C3 Hf4 In1 (space group P63/mmc) | MACE-MPA-0 (machine-learned potential) | E_form -0.90 eV per atom
Br6 Ca1 K2 Pb1 (space group Fm-3m) | B3LYP | calculated direct band gap 4.994 eV
Na2 O1 (space group P63/mmc) | r2SCAN+rVV10 (remark: doubtful: it includes the strain energy of another functional's geometry) | E − E(R-3m) 98.58 meV per atom
cubic perovskite BaMoO3 | PBEsol | cell volume per atom 12.9 Å3/atom
Ba1 Ni1 O2 (space group Cmcm), +1.6% (100) biaxial strain | r2SCAN | cell volume per atom 16.1 Å3/atom; vs expt.: unstrained Ba1 Ni1 O2 (Cmcm): volume = 15.66 Å³/atom (diffraction)
TiIr2Ga (space group I4/mmm), -1% uniaxial strain along [001] | r2SCAN | strain averaged over the two transverse directions 0.335 %
Al3 Au8 Mg4 Si1 (space group Pm-3m) | SevenNet-l3i5 (machine-learned potential) (remark: without LO-TO splitting) | highest-frequency Γ mode without LO–TO splitting 247 cm^-1
Mo1 N2 Ru3 (space group P3m1) | PBEsol | E_form 0.29 eV per atom
SbAsTe3 (space group C2/m) | r2SCAN+D3(BJ) | crystallographic density Dx 6.275 g/cm3 | mean NN distance 2.895 Å | unit-cell edge length a 20.47 Å | b 4.163 Å | c 7.247 Å | cell angle beta (conventional cell) 96.59 degrees
Mn1 Ru5 Si4 (space group P4/mmm) | mBEEF (remark: not the ground state; doubtful) | degree of spin polarisation around EF 53.54 %
C2 Cl3 N1 (space group Cmc21), under 3 GPa | r2SCAN+D3(BJ) | orientationally averaged effective hole mass (harmonic average) 1.732 m_e
CsGeSb (space group P63mc) | PBEsol+D3(BJ) | E_form -0.28 eV per atom
Ni3 Rh3 Ti2 (space group R-3m) | PBEsol | cell volume per atom 12.6 Å3/atom
C8H8N2S2 (space group C2/c), under 3 GPa | r2SCAN+rVV10 | electron effective mass 1.24 m_e
Ru1 Ti6 W5 (space group Immm) | r2SCAN | cell volume per atom 15.7 Å3/atom
Li2 S6 Sc2 Si1 (space group Cc) | LMBJ (remark: doubtful) | orientationally averaged effective hole mass (harmonic average) 2.523 m_e
In2 O7 Si2 (space group P21/m) | optB88-vdW | calculated direct band gap 2.538 eV
LaBiO4 (space group C2/c) | MACE-MPA-0 (machine-learned potential) (remark: without LO-TO splitting) | highest-frequency Γ mode without LO–TO splitting 567 cm^-1
Ni7 Si1 (space group P-6m2) | PBEsol | total magnetic moment per atom 0.27 μB per atom
Hf5Os4Co (space group P4/mmm), -3% biaxial strain in the (001) plane | r2SCAN | mean density of states in a window of roughly ±0.2 eV centred on EF 0.265 states/eV per atom | largest local spin magnetic moment μ_spin 1.430 Bohr magnetons
Al3 Mn2 Zn3 (space group Pmmm) | PET-OMat-S (machine-learned potential) | cell volume per atom 13.9 Å3/atom
SnGe4Se5 (space group C2/m), -1% uniaxial strain along [100] | rVV10 | calculated VBM–CBM gap 0.00 eV
Pb6SSeTe4 (space group Cm), -3% biaxial strain in the (100) plane, other dimensions held | r2SCAN | strain energy per atom 21.14 meV per atom | direction-averaged in-plane stress σip (positive for tension) -3.962 GPa
Al2 Cs1 K1 Pb2 (space group P4mm), cell parameters taken from CsKIn2Pb2 | HSEsol | calculated VBM–CBM gap 0.00 eV